DFT results

We ran PBE+D3(BJ) on ordered Hg0.5Zn0.5Te (11-20) [R3m] (8.9 Å thick) (remark: doubtful: it includes the strain energy of another functional's geometry) and found that its surface energy is 0.32 J/m2. We ran rev-vdW-DF2 on a 2D sheet of ordered Ge0.5Sn0.5S0.5Te0.5 [Amm2] (1L) (remark: doubtful) and found that its ionization potential is 4.50 eV. When a 2D sheet of ZrSe2 is calculated with HSE06, the ionization potential is 6.02 eV. When Bi_Te (3-fold site) in α-Sb2Te3 (8.33% Bi-doped, under +3% (0001) epitaxial strain) is calculated with r2SCAN+D4, the computed gap between filled and empty levels is 0.000 eV. We ran MACE-MPA-0+D3(BJ) (machine-learned potential) on neutral V_O (site 2 of 2) in trirutile MgSb2O6 (supercell size: 36 atoms, reference: pure elements) and found that its formation energy is 4.17 eV. When ordered Sn0.5Si0.5O2 [P21] is calculated with PBEsol, the mean distance from Sn to its 5 nearest neighbours is 2.047 Å. When Cd2HgS2Te (11-20) [P3m1] (8.6 Å thick) is calculated with r2SCAN, the mean distance to the nearest neighbour is 2.554 Å, the distance between the film's outermost nuclei is 7.711 Å and the shortest distance between two atoms is 2.481 Å. When a sheet of MgSn3O4 [Amm2] (1 layer) is calculated with PBE+D3(BJ) (remark: doubtful), the ionization potential is 5.31 eV. When a 2D sheet of TaSSe [P63mc] (4 layers thick) is calculated with vdW-DF-C09, the cleavage energy is 0.55 J/m2. When Sn3STe2 (10-10) [P-3m1] (15.0 Å thick) is calculated with PBEsol, the mean distance to the nearest neighbour is 2.885 Å, the distance between the film's outermost nuclei is 13.93 Å and the shortest distance between two atoms is 2.674 Å. When Pb4SnSe5 [I4/mmm] is calculated with HSEsol (remark: doubtful: the k-points may have missed a band edge, or a crossing of bands), the computed smallest direct gap is 0.264 eV. We ran MEAM (force field) on Co5Pt [P2/m] (remark: without LO-TO splitting) and found that its highest zone-center phonon is 255 cm-1. When antifluorite Mg2Si (110) (9.0 Å thick) is calculated with r2SCAN, the mean distance to the nearest neighbour is 2.690 Å, the distance between the film's outermost nuclei is 6.696 Å and the shortest distance between two atoms is 2.667 Å. When B_N (next to 1 Hf and 5 Ti) in TiHfCN [P4mm] (substitution level 1/8) is calculated with r2SCAN, the substitution energy is 2.62 eV. We ran PBEsol on a vanadium-for-W substitution in tetragonal WSi2 [I4/mmm] (-1.2% biaxial strain in the (001) plane, 1/9 doping) and found that its substitution energy is -0.45 eV. We ran optB88-vdW on a thin (11-20)-oriented layer of YGa2 (approximately 8 Å thick, with Li on the outermost Ga sites) (remark: doubtful) and found that its density of states within about 0.2 eV of the Fermi level is 0.947 states/eV per atom. We ran SevenNet-0 (machine-learned potential) on HfZrTiN3 [Imm2] and found that its bulk modulus is 285 GPa. We ran PBEsol on Ge [Cmcm] and found that its volume is 23.1 Å³/atom. In experiments on Ge (Fd-3m), the volume is 22.64 Å³/atom (298 K, diffraction). We ran PBE on M'-type LuTaO4 (010) (10.8 Å thick) (remark: doubtful: it includes the strain energy of another functional's geometry) and found that its surface energy is 0.62 J/m2. We ran LDA on Cu_Zn (site 3 of 3) in ordered Mg0.4Zn0.6O [Cm] (substitution level 1/9) and found that its net spin moment of the cell is 1 μB and its largest spin moment on one atom is 0.553 μB. We ran r2SCAN on N_O (next to 2 Mg) in ordered MgCd0.5Zn0.5SO [Pm] (25% N doping) and found that its net spin moment of the cell is 1 μB. When a 2D sheet of 1T-PtSe2 [P-3m1] (4 layers thick) is calculated with optB88-vdW (remark: doubtful), the work function is 4.96 eV. We ran r2SCAN on GaAlP2 [P3m1] and found that its formation energy is -0.63 eV/atom. We ran r2SCAN on LaOs2Si2 [I4/mmm] and found that its density of states within about 0.2 eV of the Fermi level is 0.447 states/eV per atom. We ran r2SCAN on Zn substituting for Si in Cr3Si [Pm-3n] (25% Zn) and found that its density of states within about 0.4 eV of the Fermi level is 0.644 states/eV per atom. We ran LDA on the (001) surface of B20 MnSi [P213] (4.4 Å film) and found that its work function is 4.66 eV. We ran PBEsol on a neutral O interstitial in RuO2 [P42/mnm] (24-atom cell, Ru-rich) and found that its formation energy is 4.56 eV. When Sc3In2AlN6 [P2/m] is calculated with PET-OMat-S+D3(BJ) (machine-learned potential), the transverse speed of sound in a polycrystal is 4.771 km/s and the elastic Debye temperature is 701.5 K. We ran HSE06@PBE on a 2D sheet of orthorhombic Bi2Se3 (2 layers thick) and found that its electron affinity is 4.15 eV. When a thin (001)-oriented layer of PbSe (approximately 9 Å thick, with Ge on the outermost Pb sites) is calculated with HSE06@PBE, the computed band gap is 1.09 eV. We ran LDA on TiAl4 (001) [C2/m] (10.2 Å thick) and found that its work function is 3.81 eV. When ordered Si0.375Ge0.625 [P-43m] is calculated with HSE06, the computed band gap is 1.03 eV.